Simulation summary

| Compound | Symmetry | System | Theory | Remark | Result | measured |
|---|---|---|---|---|---|---|
| monoclinic SnTiS4 | P2/m | 2D sheet, 3-layer-thick film | vdW-DF | - | energy of cleavage 0.33 J/m^2 | - |
| WMoSi4 | P21/m | (010) surface, 4.5 Å film | PBE | - | calculated band gap 0.00 eV | - |
| rhombohedral W4Se7S | R3m | - | HSE06@PBE | - | calculated band gap 1.45 eV | - |
| In3PAsSb | Imm2 | (100) surface, 4.4 Å film | revPBE+D3(BJ) | - | E_vac − E_VBM 4.55 eV | - |
| SiO2 | - | (100) film, about 8 Å thick | GLLB-SC | - | calculated band gap 9.62 eV | - |
| (010) FeB-type PtY surface | - | film thickness 6.7 Å | PBE | - | E_vac − EF 3.68 eV | - |
| triclinic InB2Al3N6 | P1 | - | HSE06@PBE | doubtful: the cells may differ in a second way, such as a distortion that only some of them made, so their differences needn't come from the stated change | calculated band gap 3.94 eV | - |
| orthorhombic Ni2LaAs2 | Cmme | - | MS2 | - | average DOS within approximately ±0.4 eV of the Fermi level 0.461 states/eV per atom | - |
| monoclinic In2Cu3ScO6 | C2/m | neutral Vac_{In} defect, 36-atom cell, chemical potentials of the pure elements | PET-OMat-S (machine-learned potential) | - | ΔEf 4.78 eV | - |
| GeSi2O6 | C2 | - | PBEsol | - | cell volume per atom 13.1 Å³/atom | - |
| monoclinic MoWP3As | Cm | - | PBE | - | ΔHf -0.36 eV/atom | - |
| vanadium disilicide | - | (0001)-oriented film, ~8 Å thick | r2SCAN | - | net magnetization 0.29 μB/atom | - |
| (010) monoclinic ZnCd2MgS4 surface | Cm | film thickness 10.0 Å | PBEsol+D3 | - | E_vac − E_CBM 3.81 eV | - |
| (100) orthorhombic PdTiSi2 surface | Pmn21 | film thickness 5.9 Å | WC | - | E_vac − EF 4.59 eV | - |
| (110) orthorhombic TiGeSi surface | F222 | film thickness 6.4 Å | PBE | - | E_vac − EF 4.59 eV | - |
| orthorhombic AgRb2Sb | Cmcm | - | PET-OMat-S (machine-learned potential) | - | Voigt–Reuss–Hill shear modulus 7.24 GPa; E_VRH 18.47 GPa; Poisson's ratio (Voigt–Reuss–Hill average) 0.276 | - |
| Sn2Pt2Se5S3 | - | sheet | PBEsol | - | hole effective mass (harmonic mean over directions) 0.398 mₑ; E_mix (reference: SnPtS4 and SnPtSe4 sheets of the same type) 12.17 meV/atom | - |
| orthorhombic Cu2SrO3 | Pmmn | Y_{Sr} defect, 1 out of 8 | PET-OMAD-S (machine-learned potential) | - | energy of substitution -1.96 eV | - |
| manganese(IV) oxide | - | (100)-oriented film, approximately 9 Å thick, with Se on the outermost O sites | LDA | doubtful | average DOS within approximately ±0.2 eV of the Fermi level 0.543 states/eV per atom | - |
| (110) monoclinic CoRuSi4 surface | C2/m | film thickness 10.7 Å | PBEsol | - | surface formation energy 2.02 J/m^2 | - |
| spinel ZnIn2O4 | Fd-3m | neutral In vacancy, 28-atom cell | PBEsol | - | average outward breathing displacement of the defect's nearest neighbours 0.178 angstrom; maximum host-atom displacement 0.206 angstrom | - |
| (001) orthorhombic CrGeTe2 surface | Pnnm | film thickness 4.0 Å | LDA | - | E_vac − EF 4.42 eV | - |
| trigonal Al7Cu3Co4 | P3m1 | Cd_{Cu} defect (next to 3 Al and 9 Cu), 16.7% Cd substitution | r2SCAN | - | average DOS within approximately ±0.4 eV of the Fermi level 0.437 states/eV per atom; degree of spin polarisation around EF -29.57 %; total spin moment ms of the cell 8.956 Bohr magnetons; maximum spin magnetic moment on a single atom 1.588 Bohr magnetons | - |
| hexagonal magnesium monosulfide | P63mc | Ag_{Mg} defect (site 1 of 2), 1 out of 16 | r²SCAN+rVV10 | doubtful: it includes the strain energy of another functional's geometry | energy of substitution 4.24 eV | - |
| TaW2Mo | C2/c | - | PBEsol | - | unit-cell edge length a 6.355 angstrom; unit-cell parameter b 8.951 angstrom; lattice parameter c 5.504 angstrom; calculated density 16.71 g cm⁻³; mean nearest-neighbour distance 2.744 angstrom; β (conventional cell) 125.1 deg | - |
| monoclinic GaIn3N4 | Cm | - | PBEsol | - | cell volume per atom 14.4 Å³/atom | - |
| (111) cubic sodium monosulfide surface | - | film thickness 15.1 Å | HSE03 | - | E_vac − E_VBM 4.56 eV | - |
| LaSi | Cmcm | (100) surface, 6.9 Å film | PBE | - | calculated band gap 0.00 eV | bulk LaSi (Pnma): band gap = 0 eV (metallic, no gap) |
| fcc elemental ruthenium | - | - | PBEsol | - | average DOS within approximately ±0.2 eV of the Fermi level 1.107 states/eV per atom; mean magnitude of the group velocity on the Fermi surface 6.641 10⁵ m/s | - |
| (110) zincblende zinc monoselenide surface | - | film thickness 8.0 Å | revPBE+D3(BJ) | - | E_vac − E_VBM 5.58 eV | ionisation energy = 6.82 eV ((110) face) |
| rhombohedral Mg6As3Bi | R-3m | - | PBEsol | - | cell volume per atom 24.9 Å³/atom | - |
| (001) rocksalt zirconium(IV) carbide surface | - | film thickness 18.7 Å | PBEsol | - | average DOS within approximately ±0.2 eV of the Fermi level 0.121 states/eV per atom | - |